| compound | space group | theory | volume [Å³/atom] | experiment |
|---|---|---|---|---|
| AuSn | Immm | PET-OMat-S (machine-learned potential) | 23.7 | AuSn (P63/mmc): volume = 22.35 Å³/atom (diffraction) |